Simulation summary

Within rev-vdW-DF2, intermetallic Ti4PtLi (P4/mmm, No. 123) (-2.4% biaxial strain in the (110) plane) is found to have a calculated band gap of 0.00 eV. Within PET-OMat-S (machine-learned potential), indium aluminum nitride (InAl2N3) (P-3m1, No. 164) (-0.8% uniaxial strain along [11-20]) is found to have a strain energy of 0.602 meV atom⁻¹ and a uniaxial stress σ (positive in tension) of -2.460 GPa. Within LDA, VMo2NbC4 (Cmmm) is found to have a DOS within ~0.2 eV of EF of 0.527 states/eV per atom. Within r²SCAN, ScSbO4 (Cmmm, No. 65) (-2% biaxial strain in the (010) plane) is found to have a d_max from O to its first coordination shell of 2.169 Å and an ε⊥ (normal to the (010) plane) of 0.767 %. Within r2SCAN0, PSI (P3m1, No. 156) is found to have a calculated band gap of 2.47 eV. Within DD-RSH-CAM, MgCN2 (P63/mmc, No. 194) (at 1.5 GPa) is found to have a calculated band gap of 6.44 eV. Within r²SCAN, Al (P6/mmm, No. 191) is found to have an average volume per atom of 16.5 A^3/atom. In the lab, Al (Fm-3m) shows a volume of 16.41 Å³/atom (diffraction). intermetallic NbPd (Pmma, No. 51) was studied in PET-OMat-S (machine-learned potential), where its average volume per atom equals 16.5 A^3/atom. Within GGA-PBEsol, Ge4RuP4 (P1, No. 1) (remark: without LO-TO splitting) is found to have a highest optical phonon frequency at Γ of 416 1/cm. Within HSE, TiVSi (P4/nmm) (remark: without LO-TO splitting) is found to have a highest optical phonon frequency at Γ of 419 1/cm. Within r2SCAN+rVV10, GeClBr (C2/m, No. 12) (at 1 GPa) is found to have a d_max from Br to its first coordination shell of 3.274 Å and a (V − V0)/V0 of -6.512 %. CsIrSe2 (P-3m1) was studied in GGA-PBEsol (remark: without LO-TO splitting), where its highest optical phonon frequency at Γ equals 215 1/cm. chalcopyrite GaLiSe2 was studied in N12, where its second-order elastic constant C33 equals 54.97 GPa, its second-order elastic constant C44 equals 28.67 GPa, its maximum zone-centre vibrational frequency of the computational cell equals 332.8 1/cm, its νH equals 0.292, its longitudinal sound speed in the polycrystalline material equals 3.900 km s⁻¹ and its polycrystalline transverse sound velocity equals 2.114 km s⁻¹. Within HSE, tungsten ruthenium carbide (WRu3C4) (R3m, No. 160) is found to have a DOS within ~0.2 eV of EF of 0.328 states/eV per atom. CuGePSe (R3m, No. 160) was studied in HSE12s, where its average volume per atom equals 20.5 A^3/atom. magnesium copper fluoride (MgCuF4) (P21/c, No. 14) (on the lattice of MgAgF4) was studied in HSE, where its calculated band gap equals 4.80 eV. zirconium cobalt nickel silicide (Zr3CoNi2Si3) (P-62m, No. 189) was studied in r²SCAN, where its DOS within ~0.2 eV of EF equals 0.528 states/eV per atom. Within GGA-PBEsol, yttrium gallium aluminum nitride (YGa2AlN4) (I-4, No. 82) (on the lattice of ScGa2AlN4) is found to have a calculated band gap of 2.28 eV. intermetallic TiPdPb (F-43m, No. 216) was studied in GGA-PBEsol, where its bulk modulus equals 121 GPa. Within GGA-PBEsol, barium zinc oxide (BaZnO2) (Cmcm, No. 63) (+3% biaxial strain in the (010) plane) (remark: without LO-TO splitting) is found to have a highest optical phonon frequency at Γ of 607 1/cm. barium zinc germanide (BaZnGe) (P63/mmc, No. 194) was studied in HSE, where its DOS within ~0.2 eV of EF equals 0.151 states/eV per atom. Within GGA-PBEsol, strontium hydride (SrH2) (Fm-3m, No. 225) is found to have a G_Hill of 25.60 GPa, a Hill Young's modulus EH of 62.77 GPa, a second-order elastic constant C11 of 72.22 GPa, a second-order elastic constant C12 of 21.10 GPa, a second-order elastic constant C44 of 25.63 GPa and a maximum zone-centre vibrational frequency of the computational cell of 1002 1/cm. MgAl2Se4 (I-42m) was studied in PET-OMat-S (machine-learned potential), where its bulk modulus equals 36 GPa. Within HSE06+D3, AgCaTeCl (R-3m, No. 166) is found to have a lowest zone-center optical phonon frequency (negative if imaginary) of 37.04 1/cm.